Computed values

According to r²SCAN+D3(BJ)-ATM, orthorhombic VAl4O7 in Cmcm has a calculated widest gap near the Fermi level of 3.258 eV and a calculated gap between filled and empty levels of 0.860 eV.
Measurements on undoped BiSCl (Pnma) find a band gap of 1.89 eV (experimental value quoted from Springer Materials). At the PBEsol+D3(BJ) level, Ge substituting for Bi in demicheleite-(Cl) (BiSCl) in Pnma (1 in 8) shows a calculated widest gap near the Fermi level of 0.913 eV and a calculated gap between filled and empty levels of 0.442 eV.
At the DD-r²SCANH+SOC level, a v_{S}^{×} center in orthorhombic CuBiSF2 in Cmcm (30 atoms per supercell) shows a calculated widest gap near the Fermi level of 2.694 eV and a calculated gap between filled and empty levels of 2.694 eV.
At the HSE06 level, a S_{O} center in cubic MgAc2NiO6 in Fm-3m (on 1 of 24 sublattice sites) shows a calculated widest gap near the Fermi level of 1.796 eV and a calculated gap between filled and empty levels of 1.796 eV.